DFT results

rev-vdW-DF2 predicts that CuSnO2 (space group P4mm) has a ΔE$_f$ of -1.0 eV atom⁻¹.

LDA (VWN) gives MnZn$_4$ (space group Im$\bar{3}$m) (remark: not the ground state) a max. atomic spin moment m$_s$ of 2.566 μ_B.

DFT (PBE) predicts that Mg$_2$AuIn (space group Pmm2) has a lattice parameter along the a axis of 3.461 angstrom, a unit-cell parameter b of 4.512 angstrom, a c-axis lattice parameter of 5.412 angstrom, a mass density of 7.081 g/cm³, a mean distance to the closest neighbouring atom of 2.918 angstrom and a shortest bond length from In to its first coordination sphere of 2.987 angstrom.

r2SCAN meta-GGA gives Mn$_2$NiO$_3$ (space group P$\bar{3}$m1) a net spin moment of 1.6 μB per atom.

PET-OMAD-S (machine-learned potential) predicts that Ni$_3$Sn$_2$Sb$_2$ (space group C2/m) (biaxially strained by -1% in the (100) plane) has a strain energy of 1.301 meV atom⁻¹ and an average in-plane stress (σ$_{xx}$ + σ$_{yy}$)/2 (tensile > 0) of -1.137 GPa.

DFT (PBE) gives LiAuB$_2$Si$_2$ (space group P$\bar{3}$m1) (remark: without LO-TO splitting) an ω$_{max}$(Γ) of 778 1/cm.

PET-OMat-S (machine-learned potential) gives InSc$_2$N$_3$ (space group Immm) (lattice fixed to that of YSc$_2$N$_3$) a lowest optical-branch frequency at the BZ center (negative for an imaginary mode) of 121.0 1/cm.

PBE+U gives layered Li$_2$MnO$_3$ (uniaxial strain ε = +0.8% along [010]) a max. atomic spin moment m$_s$ of 2.923 μ_B. As measured, unstrained Li2MnO3 (C2/m) has an ordered moment of 2.345 μB (for Mn, 6 K, neutron powder diffraction).

DFT (PBE) gives Ti$_2$Co$_3$Al$_3$ (space group P$\bar{4}$m2) a ΔE$_f$ of -0.3 eV atom⁻¹.

SevenNet-0 (machine-learned potential) predicts that ordered In$_{0.5}$Ga$_{0.25}$Al$_{0.25}$Sb (space group Cm) has an incompressibility of 39 GPa.

DFT (PBE) gives ordered Sn$_{0.125}$Si$_{0.375}$Ge$_{0.5}$ (space group P3m1) (biaxially strained by +0.5% in the (11$\bar{2}$0) plane) a DOS within ~0.2 eV of E$_F$ of 0.028 states/eV per atom.

MACE-MPA-0 (machine-learned potential) gives ordered In$_{0.5}$Ga$_{0.5}$N (space group P3m1) (uniaxial strain ε = -1.5% along [1$\bar{1}$00]) a lowest optical-branch frequency at the BZ center (negative for an imaginary mode) of 99.79 1/cm.

DFT (PBEsol) predicts that tetragonal perovskite SrSnO$_3$ (P = 2.5 GPa) has an enthalpy relative to the Pm$\bar{3}$m phase of -40.62 meV atom⁻¹.

WC predicts that TiWCo$_2$ (space group P4/mmm) has a DOS within ~0.2 eV of E$_F$ of 0.988 states/eV per atom and a mean magnitude of the group velocity on the Fermi surface of 2.996 10⁵ m/s.

TPSS gives GaAl$_2$P$_2$As (space group P3m1) an average volume per atom of 21 Å³ per atom.

DFT-LDA gives CdCl$_2$ (space group R$\bar{3}$m) (uniaxial strain ε = +0.75% along [1$\bar{1}$00]) a theoretical VBM–CBM gap of 3.1 eV. As measured, unstrained CdCl2 (R-3m) has a band gap of 6.4 eV (single crystal, near-normal-incidence reflectance).

DFT-LDA gives Sn$_3$S$_2$Se (space group P2/m) a ΔE$_f$ of -0.4 eV atom⁻¹.

PBE+D3 predicts that ordered CGe$_{0.5}$Si$_{0.5}$ (space group C2/m) (P = 6 GPa) has an average volume per atom of 11 Å³ per atom.

DFT (PBE) gives a freestanding sheet of ZnSiS$_3$ (remark: doubtful: it includes the strain energy of another functional's geometry) a ΔE$_f$ of -0.4 eV atom⁻¹.

DFT (PBE) gives ZnWO$_4$ (space group P2/c) (uniaxial strain ε = +1% along [010]) a d$_{max}$ from Zn to its first coordination shell of 2.295 angstrom and an avg. transverse strain ε$_T$ of -0.267 %.

MACE-MPA-0 (machine-learned potential) gives ordered Sn$_{0.5}$Ge$_{0.5}$O$_2$ (space group P$\bar{3}$m1) (remark: doubtful: it includes the strain energy of another functional's geometry) a ΔE$_f$ of -1.6 eV atom⁻¹.

DFT (PBEsol) predicts that Nb$_4$Sb$_2$O (space group P$\bar{6}$m2) has a mass density of 8.197 g/cm³, a mean distance to the closest neighbouring atom of 2.386 angstrom, a lattice parameter along the a axis of 3.486 angstrom, a c-axis lattice parameter of 12.15 angstrom and an average nearest-neighbor distance at the 6-coordinate Sb site of 2.823 angstrom.

PET-OMat-S+D3(BJ) (machine-learned potential) gives LuNiP (space group F$\bar{4}$3m) a longitudinal wave velocity of the polycrystalline aggregate of 5.109 km/s, a speed of sound (shear waves, polycrystal) of 2.852 km/s and a θ$_D$^el of 374.8 K.

DFT (PBE) predicts that Hf$_6$CoBi$_2$ (space group P$\bar{6}$2m) (biaxially strained by -3% in the (0001) plane) has a strain component in the direction normal to (0001) of 3.070 %.

DFT (PBEsol) gives PtIrGeSi (space group Pmn21) (-1% uniaxial strain along [010]) a DOS within ~0.2 eV of E$_F$ of 0.138 states/eV per atom, a strain energy of 1.493 meV atom⁻¹ and a uniaxial normal stress (compression negative) of -3.097 GPa.

PBE+D3(BJ) predicts that SbNbN2Cl2 (space group R3m) (+4.5% shear strain between [1-100] and [0001]) has a mean distance to the closest neighbouring atom of 2.303 angstrom, a shortest bond length from Nb to its first coordination sphere of 2.016 angstrom and a d$_{max}$ from Nb to its first coordination shell of 2.084 angstrom.

DFT (PBE) predicts that Co$_2$RuSi$_6$ (space group P$\bar{3}$m1) has a DOS within ~0.2 eV of E$_F$ of 0.341 states/eV per atom.

PET-OMat-S (machine-learned potential) gives rutile HfO$_2$ (space group P4$_2$/mnm) an average volume per atom of 13 Å³ per atom. As measured, HfO2 (P21/c) has a volume of 11.53 Å³/atom (diffraction).

DFT (PBEsol) predicts that a freestanding sheet of ordered HfTe$_{1.5}$S$_{1.5}$ has a lattice parameter along the a axis of 3.676 angstrom, a unit-cell parameter b of 5.904 angstrom, a mean distance to the closest neighbouring atom of 2.537 angstrom, a thickness between the outermost atoms of 6.437 angstrom, a shortest bond length from S to its first coordination sphere of 2.095 angstrom and a d$_{max}$ from S to its first coordination shell of 2.565 angstrom.

DFT-LDA predicts that TiO$_2$ (space group P4$_2$/nmc) has a lowest optical-branch frequency at the BZ center (negative for an imaginary mode) of -117.9 1/cm, a mean electronic dielectric constant ε$_∞$ of 8.228, a directionally averaged long-wavelength refractive index of 2.868 and a Δn (n$_e$ − n$_o$) of -0.438. In experiments on TiO2 (phase not stated), the refractive index is 2.71 (average index) and the size of the birefringence is 0.287 (single crystal). In experiments on TiO2 (rutile, P42/mnm), the electronic permittivity is 7.33 (low temperature).

r2SCAN+D3(BJ) gives In$_2$NP (space group R$\bar{3}$m) a DOS within ~0.2 eV of E$_F$ of 0.254 states/eV per atom.

DFT-LDA gives Mg$_2$ZnO$_3$ (space group P$\bar{3}$m1) (biaxially strained by -2.4% in the (0001) plane) an average volume per atom of 9 Å³ per atom.